AlLiF6 (Fm-3m) was studied in RPA@r2SCAN (remark: doubtful: a missing or small moment may come from starting with too little spin, or none), where its ΔHf equals -2.39 eV per atom.

Within PET-OMAD-S (machine-learned potential), CsNaBi3 (Fmmm) is found to have a ΔHf of -0.20 eV per atom.

Within PBEsol, PbMgYTaO6 (F-43m) is found to have a ΔHf of -2.57 eV per atom.

Within r2SCAN, SrCa5Te6 (C2/m) is found to have a ΔHf of -1.94 eV per atom.

Within HSE06, Cd6Rh2Pt (P-3m1) (remark: doubtful: it includes the strain energy of another functional's geometry) is found to have a ΔHf of -0.20 eV per atom.

Within PBEsol, TaW2N3 (R32) is found to have a ΔHf of -0.64 eV per atom.

Within HSE06, GaSbAl4N2P4 (Cm) is found to have a ΔHf of -0.51 eV per atom.

Within r2SCAN, Bi2Sb2Se3Te3 (Pm) is found to have a ΔHf of 0.02 eV per atom.

MgRuAgIn (P-42m) was studied in r2SCAN, where its ΔHf equals -0.09 eV per atom.

HfFePb2O6 (Fm-3m) was studied in LAK (remark: doubtful: it includes the strain energy of another functional's geometry), where its ΔHf equals -2.16 eV per atom.

Ga4Al2AsSb5 (C2) was studied in rSCAN (remark: doubtful: it includes the strain energy of another functional's geometry), where its ΔHf equals -0.30 eV per atom.

Within RPA@r2SCAN, Hf5RhCo4 (P4/mmm) is found to have a ΔHf of -0.42 eV per atom.

CsAs4N3O6 (P6/mmm) was studied in SOGGA (remark: doubtful: it includes the strain energy of another functional's geometry), where its ΔHf equals -0.97 eV per atom.

BaScAl2O6 (R-3) was studied in PBEsol, where its ΔHf equals -2.93 eV per atom.

ordered Ca2Cu4Si0.5Ge0.5As3 (I-42m) was studied in HSE06, where its ΔHf equals -0.55 eV per atom.

In experiments on SiSe2 (Ibam), the formation enthalpy is -180 kJ/mol, or -0.61 eV/atom (298 K, thermochemical tables). silicon(IV) selenide (C2/c) was studied in r2SCAN, where its ΔHf equals -0.27 eV per atom.